Compound & Space group & Case & experiment & Theory & Result \\
\hline
BaAgSn3 & I4mm & - & - & AM05 & wavenumber of the lowest-lying optical phonon at the Brillouin zone centre (negative if imaginary) 49.54 cm-1 \\
ZnV$_2$O$_6$ & Amm2, No. 38 & under biaxial strain of +2% in the (001) plane & unstrained ZnV2O6 (C2/m): band gap = 2.09 eV (powder, diffuse reflectance) & WC & computed VBM–CBM gap 1.6 eV \\
NbMoGe$_2$ & Imm2, No. 44 & - & - & PBEsol & V/N 17 A^3/atom \\
AgLa₃N₃ & P4/mmm & - & - & HSE06 & N(E) within ~0.2 eV of E$_F$ 0.273 states/eV per atom \\